First-principles data

Calculations on Cs2MgZnSTe2 (Cm) with HSE06 hybrid DFT yield a calculated smallest direct gap of 2.987 eV.
Calculations on alpha-B (R-3m) (+2.4% biaxial strain in the (0001) plane, other dimensions held) with GGA-PBEsol yield a calculated smallest direct gap of 2.130 eV. In experiments on B (amorphous), the smallest direct gap is 2.08 eV (298 K, onset of direct absorption, tentative assignment, 0.37 um film, optical absorption).
With SevenNet-l3i5 (machine-learned potential), we obtain for K2H6GeO6 (R-3) a formation energy of -1.33 eV atom⁻¹.
Calculations on Au2Mn (C2/m) with HSE06 hybrid DFT yield a calculated bandgap energy of 0.00 eV.
Calculations on Ti4AlC2Se (P-6m2) with SevenNet-l3i5 (machine-learned potential) yield a lowest q = 0 optical phonon frequency ν_opt (minus sign if imaginary) of 87.92 1/cm.
Calculations on MoTiAl2 (P4/mmm) with r2SCAN+SOC yield a DOS within ~0.2 eV of E_F of 0.575 states/eV per atom.
Calculations on Ga5Sb3Se3 (Pmm2) (lattice parameters set to Al5Sb3Se3 values) with GGA-PBEsol (remark: doubtful: the gap is so narrow that the bands may be crossed or inverted) yield a calculated smallest direct gap of 0.033 eV.
With HSE06+D3, we obtain for GaBrI2 (C2/m) (remark: without LO-TO splitting) a highest Γ-point phonon frequency of 280 1/cm.
Calculations on SrLa2S2F4 (I4/mmm) with GGA-PBEsol yield a conduction-band effective mass of 0.54 m0.
Calculations on BaCdOPo (P63mc) (+2.25% biaxial strain in the (10-10) plane) with HSE06 hybrid DFT yield a calculated bandgap energy of 1.28 eV.
With r2SCAN meta-GGA, we obtain for InGaO3 (R3c) ((0001) in-plane biaxial strain of -0.75%) a lattice parameter along the a axis of 5.213 angstrom, a c-axis lattice parameter of 13.89 angstrom, a mass per unit volume of 7.087 g/cm³, an average nearest-neighbor distance ⟨d_NN⟩ of 1.967 angstrom, a shortest O–neighbor distance in the first coordination shell of 1.932 angstrom and a first-shell O bond distance (max.) of 2.242 angstrom.
With optB88-vdW, we obtain for InAl3PAs3 (Pmm2) ([010] axis strained uniaxially by -1%) a volume per atom of 24.1 A^3/atom.
With HSE06 hybrid DFT, we obtain for Ir2CuPtAl4 (C222) a formation energy of -0.94 eV atom⁻¹.
Calculations on AuGaSe2 (P42/m) with GGA-PBEsol yield a formation energy of -0.31 eV atom⁻¹.
With GGA-PBEsol, we obtain for ordered Cs1.5Rb0.5S (P-4m2) a calculated smallest direct gap of 1.998 eV.
With SevenNet-0 (machine-learned potential), we obtain for ZrPtPdIn (F-43m) a lowest q = 0 optical phonon frequency ν_opt (minus sign if imaginary) of 47.64 1/cm.
With r2SCAN meta-GGA, we obtain for SiGe4C (P3m1) a formation energy of 0.41 eV atom⁻¹.
Calculations on WPt2Cu (P4/mmm) ((100) in-plane biaxial strain of +1.5%) with DFT-LDA yield a lowest q = 0 optical phonon frequency ν_opt (minus sign if imaginary) of 95.36 1/cm.
Calculations on ordered Mg0.25Zn0.75Te (P-43m) ((110) in-plane biaxial strain of -3%) with GGA-PBEsol yield a lowest q = 0 optical phonon frequency ν_opt (minus sign if imaginary) of 45.07 1/cm.
With r2SCAN meta-GGA, we obtain for Cd6STe5 (P-3m1) a formation energy of -0.43 eV atom⁻¹.
With SOGGA, we obtain for skutterudite iridium triantimonide ((111) in-plane biaxial strain of -1.6%) a volume per atom of 24.2 A^3/atom. In experiments on unstrained IrSb3 (Im-3), the volume is 24.73 Å³/atom (diffraction).
Calculations on Cu2HgSnS4 (I-42m) ([100] axis strained uniaxially by -1.6%) with HSE06 hybrid DFT yield a calculated smallest direct gap of 0.838 eV, a strain energy per atom of 0.790 meV per atom and a stress along the uniaxial loading direction (positive for tension) of -0.708 GPa. Experiment gives unstrained Cu2HgSnS4 (I-42m) an optical gap of 0.9 eV (at an unstated temperature).
Calculations on Zr2PdSb3 (P-4m2) ((001) in-plane biaxial strain of +3%) with r2SCAN meta-GGA yield a volume per atom of 23.3 A^3/atom.
With BEEF-vdW, we obtain for Ba2Rh2Si3Ge3 (C2) a DOS within ~0.2 eV of E_F of 0.427 states/eV per atom.
With DFT-LDA, we obtain for ordered YP0.25Sb0.75 (Cmmm) a formation energy of -1.33 eV atom⁻¹.
With GGA-PBEsol, we obtain for LaIrH6 (R-3m) ((11-20) in-plane biaxial strain of +1.2%) a volume per atom of 9.1 A^3/atom.
With optB88-vdW, we obtain for LiZn2InSe4 (I-42m) a conduction-band effective mass of 0.14 m0.
With HSE06 hybrid DFT, we obtain for BaFeRhP2 (I-4m2) a formation energy of -0.76 eV atom⁻¹.
With r2SCAN+SOC, we obtain for TiMoCSi (Pmm2) a DOS within ~0.2 eV of E_F of 0.486 states/eV per atom.
Calculations on β-LiAl (Fd-3m) (+0.75% biaxial strain in the (110) plane) with r2SCAN meta-GGA yield a volume per atom of 16.2 A^3/atom.
Calculations on Ir2Cu2Rh (C2/m) with AM05 yield a calculated bandgap energy of 0.00 eV.
With HSE06 hybrid DFT, we obtain for chalcopyrite cadmium germanium arsenide (I-42d) (+3% strain along [110], no Poisson relaxation) a calculated smallest direct gap of 0.307 eV, a strain energy per atom of 8.364 meV per atom and a stress along the uniaxial loading direction (positive for tension) of 3.272 GPa. When unstrained CdGeAs2 (I-42d) is measured, the band gap is 0.57 eV.